First-principles data

formula	symmetry	case	functional	remark	highest zone-center phonon [cm⁻¹]	experiment
PtCaH4	No. 71	-	SevenNet-0 (machine-learned potential)	doubtful: it relaxed to a cell whose proportions differ from the given one's by over 8%; without LO-TO splitting	2065	-
Ag2CaBaAs2	No. 164	-1% biaxial strain in the (11-20) plane	BEEF-vdW	without LO-TO splitting	185	-
CrNi4	I4/m	-	r²SCAN	without LO-TO splitting	290	-
In4GeBi2S	No. 121	on the lattice of In4GeSb2S	r²SCAN	without LO-TO splitting	219	-
ZnBe2Se3	No. 9	+3.6% biaxial strain in the (001) plane	r²SCAN	without LO-TO splitting	511	-
Nb2Cu4TlKS8	No. 6	+2% biaxial strain in the (100) plane	r²SCAN	without LO-TO splitting	443	-
BiAgSr	No. 186	-	rev-vdW-DF2	without LO-TO splitting	138	-
SnTiHf	No. 107	-	PET-OMat-S (machine-learned potential)	without LO-TO splitting	217	-
In2Ag2S3Se	No. 5	-	PET-MAD-S 1.6 (machine-learned potential)	without LO-TO splitting	308	-
PdSrO3	No. 182	-	SevenNet-l3i5 (machine-learned potential)	without LO-TO splitting	551	-
trigonal BaSi2	-	+1.5% biaxial strain in the (10-10) plane, other dimensions held	PBEsol	without LO-TO splitting	401	BaSi2 (orthorhombic, Pnma): highest zone-centre phonon = 486 cm⁻¹ (film, Raman microscopy)
ordered NbW0.5Mo0.5	No. 216	-	PET-OMAD-S (machine-learned potential)	without LO-TO splitting	244	-
VLiO3	No. 8	-	PBEsol	without LO-TO splitting	1016	-
FeCo2	No. 15	-1.2% uniaxial strain along [010]	SevenNet-0 (machine-learned potential)	without LO-TO splitting	241	-
ScKTe2	No. 194	-	LDA	without LO-TO splitting	252	-
B1 AlN	-	-	PBEsol	without LO-TO splitting	464	AlN (F-43m): highest zone-centre phonon = 646 cm⁻¹ (film, infrared spectroscopic ellipsometry)
AlGaO3	No. 11	-	r²SCAN	without LO-TO splitting	835	-
Ba2GaVO6	Fm-3m	-	PBEsol	without LO-TO splitting	723	-
LaAg3Zn2	P6/mmm	-	HSE06	without LO-TO splitting	190	-
CrAlO2Cl2	No. 25	-	HSE06+D3	without LO-TO splitting	710	-
Mg2ScIn	P4/mmm	-	LDA	without LO-TO splitting	278	-
In2B3As3Sb2	Imm2	at 16 GPa	PBEsol	doubtful: the k-mesh, or the interpolation on it, may be too coarse; without LO-TO splitting	745	-
VCuAgSO3	No. 1	-	PBEsol	without LO-TO splitting	811	-
rock-salt ZrS	No. 225	-	PBEsol	without LO-TO splitting	261	-